Simulation summary

TiMoReSe6 [Cm, No. 8] by r2SCAN+rVV10 -> density 7.117 g/cm³, mean distance to the nearest neighbour 2.519 Å, lattice constant a 16.16 Å, lattice constant b 3.337 Å, lattice constant c 7.495 Å, β of the conventional cell 111.8 °
BaTa3O8 [C2/m] by r2SCAN -> volume 18 Å³/atom
C6H10S2 [P21/c], +0.75% biaxial strain in the (001) plane by r2SCAN+rVV10 -> volume 11 Å³/atom
monoclinic NaSbS2 [C2/c], started as C2/c by r2SCAN -> formation energy -0.8 eV/atom
TaWRhNi5 [Amm2, No. 38] by r2SCAN -> formation energy -0.2 eV/atom
Cs3NaNb4O12 [Im-3m] by PBEsol -> volume 13 Å³/atom
La2FeRhGe4 [Amm2], +1.5% biaxial strain in the (010) plane by r2SCAN -> energy relative to the unstrained cell 4.577 meV/atom, mean in-plane stress, positive in tension 2.594 GPa
Mg2TiO4 [Imma, No. 74], -1.6% isotropic strain within the (010) plane by HSE06 -> calculated band gap 5.1 eV
W2V2SSe7 [P3m1] by rev-vdW-DF2 -> volume 20 Å³/atom
ordered Ga0.75Al0.25P0.25As0.75 [P3m1, No. 156], +1% isotropic strain within the (10-10) plane by r2SCAN+D3(BJ) -> calculated smallest direct gap 1.268 eV
Rb2TeO2F4 [I4/m, No. 87] by HSE06 -> formation energy -2.1 eV/atom
Gd3AlO [P-4m2, No. 115], at 1.5 GPa by PBEsol -> density of states within about 0.4 eV of the Fermi level 0.983 states/eV per atom, largest spin moment on one atom 6.913 μB
β-KrF2 [P42/mnm] by LDA -> calculated band gap 3.0 eV
Ti2MoPt [P4/mmm] by LDA -> volume 15 Å³/atom
Hf2VRu [P4/mmm] by TM (remark: not the ground state) -> volume 17 Å³/atom
Co7CuNi2 [P3m1, No. 156] by MACE-MPA-0 (machine-learned potential) -> volume 11 Å³/atom
Ru7Al [Fm-3m, No. 225], [110]–[001] shear strain: +4.5% by N12 (remark: doubtful) -> density of states within about 0.2 eV of the Fermi level 1.184 states/eV per atom, energy relative to the unstrained cell 14.92 meV/atom
Rh3IrAl4 [P4/mmm, No. 123] by r2SCAN -> elastic constant C33 357.2 GPa, elastic constant C44 124.6 GPa, Poisson's ratio (Hill average) 0.279, longitudinal speed of sound in a polycrystal 6.294 km/s, transverse speed of sound in a polycrystal 3.484 km/s, elastic Debye temperature 488.4 K
ordered Cs0.5K0.5Te0.5Se0.5 [P3m1, No. 156] by HSE06 -> calculated smallest direct gap 1.806 eV, hole mass (harmonic mean over directions) 1.875 m_e
ordered CdAl0.5In1.5S4 [R-3m, No. 166] by r2SCAN+rVV10 -> calculated smallest direct gap 2.131 eV
Ba2RuZnO6 [Fm-3m, No. 225] by LDA (remark: not the ground state) -> density of states within about 0.2 eV of the Fermi level 0.576 states/eV per atom, spin polarisation near the Fermi level 68.05 %, largest spin moment on one atom 1.084 μB
Ni3Sn-type Ni3In, uniaxial [0001] strain of -2.4% by r2SCAN -> magnetic moment 0.2 μB/atom
AgMg5 [I4/mcm] by PET-MAD-S 1.6 (machine-learned potential) -> bulk modulus 40 GPa
C12H24N2S2 [P-1, No. 2] by r2SCAN+rVV10 -> electron effective mass 3.46 m_e
TiW2NiSi4 [Pm] by HSE06 -> density of states within about 0.2 eV of the Fermi level 0.495 states/eV per atom
C4H6N4O3Se2 [P-1, No. 2], -0.8% isotropic strain within the (100) plane by rVV10 (remark: doubtful) -> hole mass (harmonic mean over directions) 5.203 m_e
TaRh2 [Pnma, No. 62] by OFR2 -> density of states within about 0.4 eV of the Fermi level 0.608 states/eV per atom
Co2PtGa3 [P4/mmm, No. 123] by r2SCAN -> formation energy -0.3 eV/atom
β-acetonitrile (C2H3N) by vdW-DF3-opt1 -> volume 9 Å³/atom [experiment: volume = 10.74 Å³/atom (206 K, diffraction)]
Sr2IrRhZn4 [Amm2], +1.12% shear strain between [001] and [100] by HSE06 -> density of states within about 0.2 eV of the Fermi level 0.430 states/eV per atom, energy relative to the unstrained cell 0.122 meV/atom, shear stress 0.167 GPa
C4H4I2ZnN2 [Imma], at 3 GPa by r2SCAN+D3(BJ) -> electron effective mass 1.09 m_e
orthorhombic MgSiN2, at 6 GPa by HSE06 -> onset of strong absorption (10 per μm) 6.957 eV, reflectance at 589 nm 10.37 %, refractive index at 589 nm 1.950, extinction coefficient at 589 nm 0.000, refractive index at 193 nm 2.443, extinction coefficient at 193 nm 0.010